Computed values

According to r2SCAN+D3(BJ)-ATM, the rutile-type SiO2(0 0 1) surface (d_slab = 5.4 Å) has an ionization energy of 8.26 eV. Experiment gives SiO2 (amorphous) an ionisation energy of 9.4 eV.
At the LDA level, a two-dimensional crystal of beta-InSe (layer number N = 1) shows an ionization energy of 6.23 eV.
According to GGA-PBE, the (010) surface of YSc2N3 (C2/m) (14.8 Å film) has an ionization energy of 2.83 eV.
According to optB88-vdW, the Li2FCl(11-20) surface (P3m1, trigonal) (d_slab = 14.2 Å) has an ionization energy of 7.51 eV.
At the LAK level, the (010) surface of HfZrO4 (Pmmn) (7.1 Å film) shows an ionization energy of 6.16 eV.
At the LAK level, the LiAlO2(0 0 1) surface (P4_12_12, tetragonal) (d_slab = 6.3 Å) shows an ionization energy of 6.69 eV.
According to PBE0@PBE, a two-dimensional crystal of HfZrS2Se2 (P2/m, monoclinic) (2 ML) has an ionization energy of 6.60 eV.
According to r2SCAN+D3(BJ), a two-dimensional crystal of CdI2-type SnSe2 (layer number N = 1) has an ionization energy of 6.33 eV.
According to PBEsol+D3(BJ), the wurtzite ZnS(11-20) surface (P6_3mc, hexagonal) (d_slab = 7.6 Å) has an ionization energy of 6.21 eV. Experimentally, ZnS (phase not stated) has an ionisation energy of 7.5 eV.
According to WC, the Si5C(1 0 0) surface (Imm2, orthorhombic) (d_slab = 3.5 Å) has an ionization energy of 5.08 eV.
According to PBE0@PBE, the (010) surface of Cd5HgS6 (Cm) (18.9 Å film) has an ionization energy of 6.85 eV.
At the HSEsol level, a two-dimensional crystal of BAs (remark: doubtful: differences from other cells or methods may come from unequal k-meshes, smearings or other settings) shows an ionization energy of 5.26 eV.
At the r²SCAN level, the HfSiSe(1 0 0) surface (P4/nmm, tetragonal) (d_slab = 7.2 Å) shows an ionization energy of 4.75 eV.
At the GGA-PBEsol level, a two-dimensional crystal of ZrSn2SeS5 (remark: doubtful) shows an ionization energy of 6.34 eV.
At the GGA-PBEsol level, the Sc2O3(0001) surface (R-3c, rhombohedral) (d_slab = 7.2 Å) shows an ionization energy of 8.28 eV.
At the LDA level, the In2Ga2AlP5(11-20) surface (R3m, rhombohedral) (d_slab = 6.0 Å) shows an ionization energy of 5.44 eV.
At the optB88-vdW level, the Zn5S2Se2Te(1 0 0) surface (Imm2, orthorhombic) (d_slab = 4.0 Å) shows an ionization energy of 5.32 eV.
At the GGA-PBEsol level, the Sc2AlN3(10-10) surface (P-3m1, trigonal) (d_slab = 10.8 Å) shows an ionization energy of 4.00 eV.
At the PBE+D3(BJ) level, the MgZnO2(10-10) surface (R-3m, rhombohedral) (d_slab = 5.2 Å) shows an ionization energy of 3.92 eV.
According to HSEsol, a two-dimensional crystal of As2S3 has an ionization energy of 6.67 eV.
According to PBEsol+D3(BJ), the (100) surface of Al3As2Sb (Imm2) (8.3 Å film) has an ionization energy of 5.10 eV.
At the HSE06@PBE level, a two-dimensional crystal of 1T-HfSe2 (3 ML) shows an ionization energy of 5.89 eV.
At the SCAN level, a two-dimensional crystal of BiGaCS (R3m, rhombohedral) (2 ML) (remark: doubtful) shows an ionization energy of 6.37 eV.
According to GGA-PBEsol, the Ga2Al3AsSb4(11-20) surface (R3m, rhombohedral) (d_slab = 4.3 Å) has an ionization energy of 5.11 eV.
At the HSE level, a two-dimensional crystal of As2Si3O9 (P6_3/m, hexagonal) (layer number N = 1) shows an ionization energy of 7.85 eV.
At the GGA-PBEsol level, a Va(Te)⁰ center in a sheet of InTe (cell size N_atoms = 36) shows an ionization energy of 5.27 eV.
According to GGA-PBE, the (11-20) surface of AuInTe2 (R3m) (4.5 Å film) has an ionization energy of 5.10 eV.
At the HSE03 level, the (0001) surface of hexagonal-diamond Ge (P63/mmc) (13.2 Å film, hydrogen-capped) shows an ionization energy of 4.42 eV.
According to r²SCAN, the TiO2(0 0 1) surface (Pnma, orthorhombic) (d_slab = 13.5 Å) has an ionization energy of 6.91 eV. Experiment gives TiO2 (P42/mnm) an ionisation energy of 7.36 eV (single crystal, (001) face, photoelectron spectroscopy).
At the TPSS level, the Cd2V2O7(1 1 0) surface (C2/m, monoclinic) (d_slab = 5.5 Å) shows an ionization energy of 7.26 eV.
At the HSE06@PBE level, the 4H-ZnSe(10-10) surface (d_slab = 3.4 Å) shows an ionization energy of 6.49 eV. In the lab, ZnSe (F-43m) shows an ionisation energy of 6.7 eV (approximate).
At the TPSS level, the (11-20) surface of Al2AsSb (R3m) (12.7 Å film) shows an ionization energy of 5.00 eV.